Task: estimate the PBE result for Mg2PCl (R3m, no. 160) (remark: doubtful: the gap is so narrow that the bands may be inverted).
Answer: conduction-band effective mass 0.19 m_0

Q: What does PBEsol give for CrSi (P213) (+3% biaxial strain in the (001) plane, other dimensions held)?
A: The nearest-neighbor distance averaged over all atoms is 2.330 Å, the shortest Cr nearest-neighbour distance is 2.330 Å and the longest Cr–neighbour distance in the first coordination sphere is 2.877 Å.

Task: estimate the PBEsol result for AlCu intermetallic (P21/m, no. 11).
Answer: near-Fermi-level density of states (DOS, window half-width ≈ 0.2 eV) 0.206 states/eV per atom

Q: What does GW (G0W0@PBE) give for strontium tin zirconium oxide (SrSnZr2O6) (P4/mmm, no. 123)?
A: The calculated minimum direct band gap is 3.888 eV.

Q: What does PBE+U give for Mg2CdV2O8 (P21/c)?
A: The total magnetic moment per atom is 0.0 μ_B/atom.

Q: What does r2SCAN give for zinc-blende InSb (F-43m, no. 216)?
A: The V/N is 35 Å^3/atom.
Measurements on InSb (F-43m) find a volume of 34.12 Å³/atom (diffraction).

Task: estimate the PBEsol result for vanadium manganese gallium nitride (V3Mn3Ga2N2) (P-4m2, no. 115) (-1.5% biaxial strain in the (110) plane).
Answer: total magnetic moment per atom 0.4 μ_B/atom

Q: What does LDA give for B2PN (P-4m2, no. 115)?
A: The V/N is 8 Å^3/atom.

Q: What does SevenNet-l3i5 (machine-learned potential) give for magnesium cadmium zinc oxide (MgCdZnO3) (P1, no. 1) (P1 order with 69% unlike pairs)?
A: The Hill shear modulus is 32.58 GPa, the VRH Young's modulus is 88.94 GPa, the max. Γ phonon freq. (computed cell) is 539.9 1/cm, the configurational energy relative to the ordered Cm structure containing 50% unlike pairs is -18.80 meV/atom, the ν (Hill average) is 0.365 and the vL (polycrystal) is 5.520 km s⁻¹.

Q: What does revPBE give for TaSbS5 (I4mm, no. 107)?
A: The near-Fermi-level density of states (DOS, window half-width ≈ 0.2 eV) is 0.450 states/eV per atom.

Q: What does PBEsol give for Fe2CoNi2 intermetallic (I4mm, no. 107) (-2.4% uniaxial strain along [001])?
A: The V/N is 11 Å^3/atom.

Task: estimate the PET-MAD-S 1.6+D3(BJ) (machine-learned potential) result for strontium zirconium titanium oxide (Sr2ZrTiO6) (I4/m, no. 87) (-2.25% uniaxial strain along [110], other dimensions held).
Answer: strain energy 6.410 meV/atom and uniaxial tensile stress (negative in compression) -7.345 GPa

Task: estimate the PBE result for MoMnAl (I4mm).
Answer: near-Fermi-level density of states (DOS, window half-width ≈ 0.2 eV) 0.465 states/eV per atom and average Fermi velocity 3.388 10⁵ m/s

Q: What does SevenNet-l3i5 (machine-learned potential) give for gold chloride (Au2Cl3) (R-3c, no. 167)?
A: The E_form is -0.1 eV/atom.

Q: What does PBE0@PBE give for lithium gallium sulfide (LiGaS2) (Pmn21, no. 31)?
A: The calculated band gap is 3.3 eV.
Experiment gives LiGaS2 (orthorhombic Pna21) a band gap of 4.15 eV (single crystal, optical absorption).

Task: estimate the PBEsol result for hafnium titanium oxide (HfTi3O8) (C2/m, no. 12) (-2% biaxial strain in the (100) plane).
Answer: strain energy 8.941 meV/atom and mean biaxial stress (tension positive) -6.390 GPa

Task: estimate the HSE06@PBE result for lithium bismuth niobium oxide (Li2BiNbO6) (R-3, no. 148) (+1% biaxial strain in the (0001) plane, other dimensions held).
Answer: calculated minimum direct band gap 2.837 eV

Task: estimate the rSCAN result for barium strontium zirconium oxide (BaSrZr2O6) (Fm-3m, no. 225) (remark: doubtful).
Answer: hole effective mass (harmonic mean over directions) 1.271 m_0

Q: What does PET-MAD-S 1.6 (machine-learned potential) give for Mg2Br3I (P-6m2, no. 187)?
A: The lowest optical-branch frequency at the BZ center (negative for an imaginary mode) is 29.06 1/cm.

Q: What does HSE06@PBE give for magnesium cadmium selenide (MgCdSe2) (P3m1, no. 156)?
A: The calculated band gap is 2.3 eV.

Task: estimate the r2SCAN result for Mo3SnS5Se3 (P3m1, no. 156).
Answer: calculated minimum direct band gap 0.567 eV

Q: What does PBE give for Co2NiIn intermetallic (I4/mmm, no. 139) (-1.2% biaxial strain in the (001) plane)?
A: The total magnetic moment per atom is 0.8 μ_B/atom.

Task: estimate the PBE+D3(BJ) result for Sc2CuS3Se (P-6m2, no. 187) (+1.5% uniaxial strain along [11-20]).
Answer: a-axis lattice constant 3.741 Å, c lattice constant 11.99 Å, ρ 3.715 g/cm³, nearest-neighbor distance averaged over all atoms 2.431 Å, shortest S nearest-neighbour distance 2.172 Å and longest S–neighbour distance in the first coordination sphere 2.474 Å

Task: estimate the LDA result for magnesium cadmium zinc oxide (MgCdZn2O4) (Amm2, no. 38) (+1.6% uniaxial strain along [010]).
Answer: calculated minimum direct band gap 0.636 eV